Calculated properties

According to HSE06, the sodium copper palladium fluoride Na4CuPdF8 (P-1) has a net magnetic moment μ of 0.07 μ_B/atom. At the MACE-MPA-0 (machine-learned potential) level, Cs2LiIrC6N6 (Fm-3m) (+1.2% biaxial strain in the (001) plane) shows a volume per atom of 20.1 Å³ per atom. When unstrained Cs2LiIrC6N6 (Fm-3m) is measured, the volume is 19.25 Å³/atom (diffraction). At the WC level, TaMoRhCo (Pmmm) (at 7.5 GPa) shows an electronic density of states near the Fermi level (within about 0.2 eV) of 0.855 states/eV per atom and a Fermi velocity averaged over the Fermi surface of 4.862 10⁵ m/s. At the PBE level, ordered GaP0.5Sb0.5 (P-4m2) (remark: doubtful) shows an elastic constant C44 of 42.05 GPa, a ν_VRH of 0.250, an estimated Vickers hardness (empirical correlation) of 5.027 GPa, a speed of sound (longitudinal, polycrystalline) of 4.554 km s⁻¹, a vt (polycrystal) of 2.628 km s⁻¹ and a θD^el of 296.4 K. At the r2SCAN level, Au3Cu3Sn5Bi intermetallic (P3m1) (+0.8% (0001) biaxial strain) shows a calculated bandgap of 0.00 eV. At the PBEsol level, NbW7 (Cmmm) shows an electronic density of states near the Fermi level (within about 0.2 eV) of 0.414 states/eV per atom. At the PBE level, TiGeSi (F222) ([001] axis strained uniaxially by +1.5%) shows a calculated bandgap of 0.00 eV. According to EAM (force field), ordered W0.5Mo0.5 (R3) (-1.2% (10-10) biaxial strain) has a strain-induced change in total energy of 6.643 meV/atom and an avg. in-plane stress (+ = tension) of -5.365 GPa. According to PBE+D3, ordered Cd0.5Zn0.5Te (R3m) (-2.4% (0001) biaxial strain) has an electron effective mass m* of 0.07 mₑ. At the PBEsol level, InGa2AlO6 (R3) (-0.5% uniaxial strain along [1-100]) shows an electron effective mass m* of 0.24 mₑ. According to r2SCAN, ordered Sn0.5Si0.5O2 (P321) has a formation energy per atom of -2.20 eV atom⁻¹. According to PBEsol+D3, the magnesium tin oxide MgSnO2 (P4mm) (remark: doubtful: it includes the strain energy of another functional's geometry) has a formation energy per atom of -1.83 eV atom⁻¹. According to r2SCAN, AlTaO4 (P1) (Cm order with 62% unlike pairs) has a volume per atom of 12.4 Å³ per atom. In the lab, AlTaO4 (C2/m) shows a volume of 11.73 Å³/atom (diffraction). According to r2SCAN, a 2D form of PtSe2 (platinum diselenide) (εyy = +1%, other strain components zero, y in-plane and ⊥ shortest lattice vector) has an electron affinity of 4.41 eV. According to PBE, MnPt4Ni3 intermetallic (P4mm) has a net magnetic moment μ of 0.83 μ_B/atom. At the r²SCAN+D3(BJ) level, NbVReWS8 (Pmm2) shows a volume per atom of 17.8 Å³ per atom. At the PBEsol level, SrAgSF (P4/nmm) (remark: doubtful) shows a direction-averaged optical dielectric constant of 5.344 and a directionally averaged long-wavelength refractive index of 2.312. At the PBE level, a 2D form of calcium zinc chloride CaZnCl4 shows an electron affinity of 3.75 eV. At the MACE-MPA-0 (machine-learned potential) level, the hafnium zirconium niobium nitride HfZrNbN3 (P-3m1) shows a formation energy per atom of -1.52 eV atom⁻¹. At the PBEsol level, In4Al2P3Sb3 (P3m1) ([0001] axis strained uniaxially by +2.25%) shows a volume per atom of 28.5 Å³ per atom. At the r²SCAN0 level, TiSiC2 (R3m) shows a calculated minimum vertical band gap of 3.112 eV. According to PBE+SOC, VGe2Sb (R3m) has a calculated bandgap of 0.00 eV. At the PET-OMat-S (machine-learned potential) level, SnSi5C6 (P3m1) ([0001] axis strained uniaxially by +2%) shows a strain-induced change in total energy of 6.283 meV/atom and a tension-positive uniaxial stress of 8.388 GPa. According to PBEsol, CaZnSeTe (R3m) (remark: without LO-TO splitting) has a highest phonon wavenumber at q = 0 (without LO–TO splitting) of 203 cm⁻¹.